C24H10F24N10Ir2 (P-1) by HSE06 (remark: doubtful) => electron band mass 4.55 mₑ
CaCu₂Se₂ (P3̄m1) by PBEsol => elastic constant C44 -1.64 GPa
ordered Mg₀.₅Hg₀.₅S (P3m1) by PBEsol => mean atomic volume 24 Å^3/atom
FeCo5Pd (R3m), -2.4% uniaxial strain along [11-20] by PBEsol => total magnetic moment per atom 1.6 μB/atom
RuAl2B2 (P4/mbm) by SevenNet-0 (machine-learned potential) => bulk modulus B 220 GPa
MoN (Pnma), -2.4% [001] uniaxial strain by r2SCAN => mean atomic volume 10 Å^3/atom; vs expt.: unstrained MoN (P63mc): volume = 10.01 Å³/atom (diffraction)
VMo₂C₂ (R3̄m) by SevenNet-l3i5 (machine-learned potential) => elastic constant C44 96.26 GPa, ν_VRH 0.354, polycrystalline longitudinal sound velocity 6.992 km/s, polycrystalline shear wave velocity 3.326 km/s, elastic-constant Debye temperature T_D 495.2 K
Ni₂Se₃ (R3̄m) by rev-vdW-DF2 => ΔE_f -0.3 eV/atom